Formula  Symmetry  Case  Functional  Average volume per atom [Å³ per atom]  experimental value
Y$_{2}$CuAgSe$_{4}$  Pm  -2.4% (001) biaxial strain  MACE-MPA-0 (machine-learned potential)  24.7  -
Pt$_{4}$CuAl$_{3}$  P2/m  -  SG4  14.0  -
Ta$_{2}$Ni$_{12}$Si$_{7}$  P$\bar{3}$  -  PBEsol  11.8  -
BeSe  P-3m1  -  rev-vdW-DF2  18.4  -
CaPdP  P6$_{3}$/mmc  -  MACE-MPA-0 (machine-learned potential)  20.0  -
cubic calcium zirconate  -  -  rigid-ion Morse (force field)  14.0  volume = 12.99 Å³/atom (diffraction)
cyclohexasulfur (sulfur)  -  +2.25% (0001) biaxial strain  LDA  20.8  unstrained S (R-3): volume = 23.56 Å³/atom (183 K, diffraction)
α-nickel(II) sulfide  P6$_{3}$/mmc  -0.75% (0001) biaxial strain  LDA  12.2  unstrained NiS (P63/mmc): volume = 13.71 Å³/atom (300 K, diffraction)
Ta7Pt6  R-3m  -1.5% uniaxial strain along [11-20]  EAM (force field)  17.3  -
Ga$_{3}$Al$_{5}$As$_{8}$  Cm  uniaxial strain ∥ [001]: +1.5%  PBEsol  23.0  -
Al$_{3}$Mo$_{13}$  Amm2  -  PBEsol  15.2  -
Ga$_{3}$PO$_{7}$  R3m  -  r²SCAN  11.1  volume = 11.06 Å³/atom (293 K, diffraction)
CaPb$_{2}$Te$_{3}$  I4/mmm  -  HSE06  34.0  -
Ta$_{5}$CN$_{4}$  R$\bar{3}$m  -  r²SCAN  10.8  -
Ni3C  P6322  -  PBEsol  9.5  -
PdCoNi$_{2}$Ge$_{2}$  P$\bar{6}$m2  -  PET-OMat-S (machine-learned potential)  12.8  -
CoAgSb$_{6}$  R$\bar{3}$  -  HISS+SOC  24.1  -
tetragonal Y₄LuP₅  I4/m, no. 87  +2% isotropic strain within the (001) plane  PET-OMat-S (machine-learned potential)  23.3  -
Pt$_{2}$Ni$_{3}$Pb$_{4}$  P3m1  at 6 gigapascals  PET-OMat-S (machine-learned potential)  18.6  -
SrAg$_{3}$Al$_{2}$  P6/mmm  uniaxial strain ∥ [0001]: -3%  PBEsol  20.1  -
Ca2Pd3Ga  R-3m  -  r²SCAN  18.7  -
YAgSi  P6$_{3}$/mmc  -  HSE06  20.7  -
L10 CoPt  -  -1.5% (001) biaxial strain  PBEsol  12.7  unstrained CoPt (P4/mmm): volume = 13.34 Å³/atom (diffraction)
AgZnIn2  R-3m  -  HSE06  20.9  -
LaY$_{2}$B$_{6}$  R$\bar{3}$m  +1% (0001) biaxial strain  PBEsol  12.6  -
PbCdS$_{2}$  I$\bar{4}$2d  -  PET-MAD-S 1.6 (machine-learned potential)  26.7  -
WSeTe  P$\bar{6}$m2  -  PET-OMAD-S+D3(BJ) (machine-learned potential)  20.8  -
TiPtNi2Si4  Pm  -2% uniaxial strain along [001]  r²SCAN  13.7  -
Ti$_{2}$Pd$_{2}$Co$_{2}$ZnAl  P$\bar{4}$m2  -  PBEsol  13.2  -
Mn$_{8}$Ge  I4/mmm  +1.6% (001) biaxial strain  HSEsol  10.5  -
NiAgCu$_{5}$  R3m  -1% (0001) biaxial strain  PBEsol  11.9  -
ZrTaPt8  Cmmm  -  EAM (force field)  16.2  -